Calculated properties

Compound	Symmetry	System	observed	Functional	Remark	Result
theta-alumina	-	Zr-on-Al substitution (ZrAl) (4-fold site), on 1 of 12 sublattice sites	undoped Al2O3 (θ, C2/m): band gap = 7.4 eV	HSE06@PBE	-	calculated widest gap near the Fermi level 4.423 eV; calculated gap between filled and empty levels 1.439 eV; net spin moment of the cell 1 μB; largest spin moment on one atom 0.504 μB
NaCuO	I4/mmm	neutral Cu vacancy (VCu), 36-atom host supercell	-	PBEsol	-	calculated widest gap near the Fermi level 1.389 eV; calculated gap between filled and empty levels 0.000 eV
InGa₅N₆	P3m1	-	-	HSE06+D3(BJ)	-	calculated widest gap near the Fermi level 2.114 eV; calculated gap between filled and empty levels 2.114 eV
Sn₂GeSiO₈	C2/m	neutral Si on the Sn site (SiSn), 36-atom host supercell	-	PBEsol	-	calculated widest gap near the Fermi level 1.250 eV; calculated gap between filled and empty levels 1.250 eV
LaH₂F	P6/mmm	neutral F vacancy (VF), 32-atom host supercell	-	HSE03	-	calculated widest gap near the Fermi level 1.650 eV; calculated gap between filled and empty levels 0.933 eV; net spin moment of the cell 1 μB; largest spin moment on one atom 0.040 μB
TiSiO₄ (titanium orthosilicate)	Pnc2	Zr-on-Ti substitution (ZrTi), on 1 of 4 sublattice sites	-	r2SCAN	-	calculated widest gap near the Fermi level 2.752 eV; calculated gap between filled and empty levels 2.752 eV
GeSiN₂O	Cm	-	-	PBEsol	-	calculated widest gap near the Fermi level 3.552 eV; calculated gap between filled and empty levels 3.552 eV
Li4NI	R-3m	Ni substituting for Li (4-fold site), 25% Ni	-	r2SCAN	-	calculated widest gap near the Fermi level 0.719 eV; calculated gap between filled and empty levels 0.000 eV
In₂S₃ (indium sulfide)	P6₁	Ga-on-In substitution (GaIn) (5-fold site), on 1 of 12 sublattice sites	undoped In2S3 (β, I41/amd): band gap = 2.0 eV	PBE	-	calculated widest gap near the Fermi level 1.730 eV; calculated gap between filled and empty levels 1.730 eV
GaAl₂N₃	P3m1	neutral Ga on the Al site (GaAl) (site 3 of 4), 48-atom host supercell	GaAl2N3 (alloy, P63mc): band gap = 4.87 eV (film, optical transmittance and reflectance)	HSE06@PBE	-	calculated widest gap near the Fermi level 4.078 eV; calculated gap between filled and empty levels 4.078 eV
GaAl₃N₄	P-42m	-3% biaxial strain in the (001) plane	Al0.75Ga0.25N (alloy, wurtzite, P63mc): band gap = 5.25 eV (film, 300 K, deep-UV photoluminescence)	HSE06@PBE	-	calculated widest gap near the Fermi level 4.503 eV; calculated gap between filled and empty levels 4.503 eV
ZnTe (zinc telluride)	P6₃mc	neutral Zn vacancy (VZn) (site 2 of 2), 32-atom host supercell	undoped ZnTe (F-43m): band gap = 2.26 eV (bulk)	r2SCAN	-	calculated widest gap near the Fermi level 1.892 eV; calculated gap between filled and empty levels 0.000 eV
MgHgZn3S5	Cm	neutral Zn vacancy (site 2 of 3), 30-atom cell	-	vdW-DF-C09	doubtful: the moment doesn't fit the electron count, so bands are partly filled on this k-mesh	calculated widest gap near the Fermi level 1.217 eV; calculated gap between filled and empty levels 0.000 eV
NaBiAsBr	R3m	neutral Br vacancy (VBr), 28-atom host supercell	-	r2SCAN+D3(BJ)	-	calculated widest gap near the Fermi level 0.519 eV; calculated gap between filled and empty levels 0.000 eV
Sc7InN8	C2/m	Y substituting for Sc (site 4 of 4), 1 in 21	-	PBEsol	-	calculated widest gap near the Fermi level 0.301 eV; calculated gap between filled and empty levels 0.301 eV
InBr (indium(I) bromide)	Cmcm	Pb-on-In substitution (PbIn), on 1 of 12 sublattice sites	InBr (Cmcm): band gap = 2.13 eV (an indirect exciton gap, at 2 K, by wavelength-modulated absorption, on a single crystal)	PBEsol	-	calculated widest gap near the Fermi level 0.586 eV; calculated gap between filled and empty levels 0.000 eV
Na₄Mg₄Sb₃P	Cm	neutral Na vacancy (VNa) (site 4 of 4), 48-atom host supercell	-	r2SCAN	-	calculated widest gap near the Fermi level 1.026 eV; calculated gap between filled and empty levels 0.000 eV
kesterite copper zinc silicon selenide	-	-	Cu2ZnSiSe4 (wurtz-stannite, Pmn21): band gap = 2.2 eV (300 K, indirect)	PBEsol	-	calculated widest gap near the Fermi level 0.664 eV; calculated gap between filled and empty levels 0.664 eV
Li₂TaNbO₆	R3	W-on-Nb substitution (WNb), on 1 of 4 sublattice sites	-	PBE	-	calculated widest gap near the Fermi level 2.924 eV; calculated gap between filled and empty levels 0.000 eV
GeSi2O6	C2	neutral Si interstitial, 36-atom cell	-	HSE06@PBE	-	calculated widest gap near the Fermi level 3.563 eV; calculated gap between filled and empty levels 3.563 eV
SnGa₄Se₇	Pc	neutral Sn on the Se site (SnSe) (site 6 of 7), 24-atom host supercell	undoped SnGa4Se7 (Pc): band gap = 2.55 eV	HSE06@PBE	-	calculated widest gap near the Fermi level 0.874 eV; calculated gap between filled and empty levels 0.874 eV
ferroelectric LiTaO3	R3c	-	band gap = 4.8 eV	mBJ	-	calculated widest gap near the Fermi level 5.078 eV; calculated gap between filled and empty levels 5.078 eV
MgGaAlO4	Imma	neutral O vacancy (next to 1 Al, 2 Ga and 1 Mg), 28-atom cell	-	PBEsol	-	calculated widest gap near the Fermi level 2.004 eV; calculated gap between filled and empty levels 2.004 eV
NaLi₃S₂	Fd-3m	neutral O interstitial (Oᵢ), 24-atom host supercell	-	optB88-vdW	-	calculated widest gap near the Fermi level 2.906 eV; calculated gap between filled and empty levels 0.000 eV